Simulation summary

Crystal; Space group; System; Theory; Remark; Work function Φ [eV]; observed
rhombohedral Ag; R3̄m; (112̄0) face, thickness t = 4.3 Å; r²SCAN; doubtful; 4.27; Ag (phase not stated): work function = 4.5 eV (W0 in W = W0 + alpha T, extrapolated to 0 K, thermionic emission)
trigonal Si₂CGe; P3m1; (112̄0) face, thickness t = 5.1 Å; GGA-PBEsol; -; 4.99; -
monoclinic CsCrCl₃ (cesium chromium chloride); C2/m; (010) face, thickness t = 10.7 Å; GGA-PBEsol; not the ground state; 3.59; -
rhombohedral KTiS₂ (potassium titanium sulfide); R3̄m; (112̄0) face, thickness t = 5.5 Å; GGA-PBEsol; -; 3.15; -
delafossite CoPdO₂; R3̄m; (112̄0) face, thickness t = 5.7 Å; GGA-PBEsol; -; 4.68; CoPdO2 (R-3m): work function = 7.8 eV (single crystal, (0001) face, scanning tunnelling microscopy)
rhombohedral Sc₂CO; R3̄m; (101̄0) face, thickness t = 3.7 Å; GGA-PBEsol; -; 3.21; -
TaTiRu2; P4/mmm; (110) surface, 8.7 Å film; GGA-PBE; -; 4.62; -
WMo; Cmmm; (100) surface, 6.3 Å film; GGA-PBE; -; 4.01; -